{"formula": "orthorhombic Br3CsPb", "case": "uniaxial strain ε = -0.8% along [010]", "measured": "Br3CsPb (Pnma): a = 8.244, b = 11.735, c = 8.198 Å (293 K, diffraction, on the paper's own axes); unstrained Br3CsPb (orthorhombic, Pnma): density = 4.87 g/cm³ (300 K)", "xc": "DFT-r2SCAN", "unit cell dimension a [Å]": 9.895, "unit-cell edge length b [Å]": 4.574, "unit cell dimension c [Å]": 16.96, "ρ [g/cm^3]": 5.016, "mean NN distance [Å]": 3.114, "minimum distance from Cs to its nearest neighbors [Å]": 3.697}
{"formula": "Y-In-Al compound YIn2Al", "sg": "P4/mmm", "xc": "vdW-DF2", "heat of formation [eV/atom]": -0.27}